Calculations on Rb₂Cs₂Zn₄AsP₃ in Cm with r2SCAN yield a hole mass (harmonic mean over directions) of 0.206 m_e, a highest zone-centre vibration of the computed cell of 332.2 cm⁻¹ and an energy of mixing from RbCsZn2P2 and RbCsZn2As2 in the P-3m1 structure of 2.734 meV/atom.

Calculations on Ta2Sn2S7Se in P3m1 (-1.5% uniaxial strain along [11-20]) with rVV10 (remark: without LO-TO splitting) yield a highest zone-center phonon of 359 cm-1.

Calculations on Ta₂AlC in R3m with LDA (remark: doubtful: it includes the strain energy of another functional's geometry) yield a formation energy of -0.57 eV/atom.

With rigid-ion Morse (force field), we obtain for Al2Sn3SiO11 in P1 (remark: doubtful: it includes the strain energy of another functional's geometry) an energy of mixing from Al2Si4O11 and Al2Sn4O11 in the P-1 structure of 440.2 meV/atom.

Calculations on RhSi2 in I4/mcm with SevenNet-l3i5 (machine-learned potential) yield a highest zone-centre vibration of the computed cell of 383.9 cm⁻¹.

With HSE06, we obtain for Ti₄CN₃ in Amm2 a magnetic moment of 0.26 μB/atom.

With PET-OMAD-S (machine-learned potential), we obtain for MgMoSe₄ in P2/c a lowest optical phonon at the zone centre (negative if imaginary) of 39.73 cm⁻¹.

Calculations on CdHg₅Se₂Te₄ in C2 with r2SCAN yield a formation energy of -0.28 eV/atom.

Calculations on Au₄S₄IBr₃ in P1 with rVV10 yield a shear modulus (Hill average) of 12.69 GPa, a Young's modulus (Hill average) of 32.89 GPa, a highest zone-centre vibration of the computed cell of 385.2 cm⁻¹, an energy of mixing from AuSBr and AuSI in the P-1 structure of 0.248 meV/atom, a Poisson's ratio (Hill average) of 0.296 and a longitudinal speed of sound in a polycrystal of 2.561 km/s.

Calculations on TiRh2Ni in P4/mmm with GAM (remark: without LO-TO splitting) yield a highest zone-center phonon of 256 cm-1.

With PET-OMat-S (machine-learned potential), we obtain for AgPdSn in Amm2 a formation energy of -0.22 eV/atom.

With r2SCAN-L, we obtain for Pd₃AgCu₂ in P-3m1 (remark: doubtful: it includes the strain energy of another functional's geometry) a formation energy of -0.07 eV/atom.

Calculations on Mo₈CrW in P-1 with PET-OMat-S (machine-learned potential) yield a volume of 15.5 Å³/atom.

With PET-OMAD-S (machine-learned potential), we obtain for ScGaAlN₃ in Imm2 (under 2.5 GPa) a mean lattice thermal conductivity at 300 K of 8.910 W/(m K) and a mean lattice thermal conductivity at 300 K with a single isotope of each element of 8.931 W/(m K).

With PBEsol+DMFT, we obtain for CoZnSb in F-43m a largest lasting moment of a d shell in the paramagnet of 0.201 μB, a largest instantaneous moment of a d shell of 1.329 μB and a mass enhancement of the quasiparticles of 1.375.

With LDA+SOC, we obtain for tetragonal YC2 in I4/mmm a theoretical band gap of 0.00 eV. In the lab, it shows a band gap of 0 eV (CaC2 type (C11a), body-centred tetragonal, a metal, no gap).

Calculations on ordered Sn₀.₂₅Si₀.₇₅ in R3m (+1.6% biaxial (0001) strain at constant perpendicular cell length) with r2SCAN yield an energy relative to the unstrained cell of 6.970 meV/atom and a mean in-plane stress, positive in tension of 2.865 GPa.

Calculations on In2Ga2Se3S in Pm with HSE06 yield an energy of mixing from InGaS2 and InGaSe2 in the P21/m structure of 1.02 meV/atom.

Calculations on Cs₂KLa₃Te₆ in C2/m with r2SCAN yield a lowest optical phonon at the zone centre (negative if imaginary) of 48.43 cm⁻¹, a mean electronic relative permittivity of 5.447 and a long-wavelength refractive index (mean over directions) of 2.334.

Calculations on CsLiZnSe₂ in I-4m2 with WC yield a volume of 25.1 Å³/atom.

Calculations on ScCu₂Ga₄ in R-3m (in the ScIr₂Ga₄ lattice) with HSE12s yield a theoretical band gap of 0.00 eV.

With r2SCAN, we obtain for Ba₂MgF₆ in I4/mmm (biaxial ε∥ = +0.75%, (001) plane) an energy relative to the unstrained cell of 0.617 meV/atom and a mean in-plane stress, positive in tension of 0.878 GPa.

Calculations on HgAlSeI in P3m1 with PBEsol (remark: doubtful: it relaxed to a cell whose proportions differ from the given one's by over 8%) yield an elastic constant C13 of 5.68 GPa, an elastic constant C33 of 19.01 GPa, an elastic constant C44 of 4.56 GPa, a Poisson's ratio (Hill average) of 0.263, a longitudinal speed of sound in a polycrystal of 2.304 km/s and a transverse speed of sound in a polycrystal of 1.307 km/s.

With SevenNet-0 (machine-learned potential), we obtain for LuInSe₂ in Amm2 (remark: doubtful: it relaxed to a cell whose proportions differ from the given one's by over 8%) a lowest optical phonon at the zone centre (negative if imaginary) of 30.26 cm⁻¹.

With CAM-B3LYP, we obtain for M'-YTaO4 in P2/c a theoretical smallest direct gap of 9.313 eV. In the lab, YTaO4 (C2/c) shows an optical gap of 5.0 eV (single crystal, absorption edge from Tauc plots of polarized transmittance).

With mBEEF, we obtain for MgTi₃N in Pm-3m a formation energy of -0.74 eV/atom.

With r2SCAN, we obtain for Cd3Ag in Cmmm a lattice constant b of 8.575 Å, a density of 9.248 g/cm³ and a mean distance from Cd to its 12 nearest neighbours of 3.047 Å.

Calculations on Heusler ScPd2Sn in Fm-3m (+1% uniaxial strain along [001]) with PBEsol+SOC yield a density of states within about 0.2 eV of the Fermi level of 0.489 states/eV per atom and a mean Fermi velocity of 4.866 10⁵ m/s.

With PET-MAD-S 1.6 (machine-learned potential), we obtain for Rb2ZnGeSe4 in I-42m a bulk modulus of 25 GPa.

Calculations on rock-salt ZrN in Fm-3m (+3% uniaxial strain along [111]) with r2SCAN yield a resistivity at 300 K of 16.1 μΩ cm. When unstrained ZrN (cubic (A1), Fm-3m) is measured, the resistivity is 13.6 μΩ cm.

Calculations on W₂TaMo₃ in P2/m with SevenNet-0 (machine-learned potential) yield a lowest optical phonon at the zone centre (negative if imaginary) of 63.15 cm⁻¹.

With PBEsol, we obtain for Cs3TeO4F in P-43m (+3% biaxial strain in the (111) plane) an energy relative to the unstrained cell of 5.275 meV/atom and a mean in-plane stress, positive in tension of 1.022 GPa.